Calculated properties

alpha-Ag₃VO₄
functional: HSE06 hybrid DFT
cell volume per atom: 15.4 Å³/atom
lab value: volume = 14.58 Å³/atom (100 K, diffraction)

NdPdSn [P6̄2m]
functional: BEEF-vdW
ΔEf: -0.88 eV per atom

Ho₂Ge₂O₇ [Fd3̄m]
functional: r2SCAN meta-GGA
modulus of rigidity (G): 128 GPa
Young modulus: 323 GPa

CsRh₂P₂ [I4/mmm]
functional: r2SCAN meta-GGA
magnetic moment per atom: 0.00 Bohr magnetons per atom

BaBiO₂(NO₃) [Cm]
functional: r2SCAN+rVV10
ΔEf: -1.54 eV per atom

PtCr₂O₈ [C2/m]
functional: r2SCAN+D4
volumetric mass density: 5.05 g/cm3
energy relative to competing phases: 21 meV/atom

Ga₂GeO₅ [Cmcm]
functional: HSE06 hybrid DFT
magnetic moment per atom: 0.00 Bohr magnetons per atom

Ni₃Si₄ [C2/m], slab: large
functional: r2SCAN meta-GGA
remark: −0.98 eV and −0.23 eV on other faces
r2SCAN-calculated oxygen adsorption energy ΔE_O: -0.92 eV

In4As3P [P-43m], interstitial Li
functional: r2SCAN+rVV10
lattice volume expansion due to a single lithium interstitial: 16.3 Å3
change in total cell magnetisation on addition of one lithium atom: 0.00 Bohr magnetons

Zr₃Al₃C₅ [P6₃/mmc], interstitial F atom (Fᵢ)
functional: r2SCAN meta-GGA
lattice volume expansion due to a single fluorine interstitial: 7.8 Å3
change in total cell magnetisation on addition of one fluorine atom: 0.00 Bohr magnetons

Zr4N [Cmce], (221) surface
functional: r2SCAN meta-GGA
γ_surf: 1.88 J/m2

InGeSe₃ [P3̄1m]
functional: r2SCAN+rVV10
modulus of rigidity (G): 18 GPa
Young modulus: 45 GPa

A15 Mo3Sn [Pm-3n], (211) surface
functional: r2SCAN meta-GGA
electron work function: 4.30 eV

Rb2TiO3 [Cmce]
functional: derived from HSE06, and from the study of self-trapping (r2SCAN, with the carrier's self-interaction removed), with any spin-orbit correction
theoretical Eg (incl. any SOC shift) − small electron polaron level depth: 3.85 eV

Nb3W2Mo4 [P-3m1]
functional: r2SCAN meta-GGA
magnetic moment per atom: 0.00 Bohr magnetons per atom

Zr₅O₂ [C2/c]
functional: r2SCAN meta-GGA
elongation ratio of the Wulff shape: 1.06
particle flatness (Wulff model): 1.03
Wulff area ratio A_{hkl}/A_total for the dominant form: 23 %
surface energy weighted by Wulff facet area fractions: 1.816 J/m2
formation energy at a particle size of 5 nm: -1.468 eV per atom
sphericity of the equilibrium crystal shape: 0.95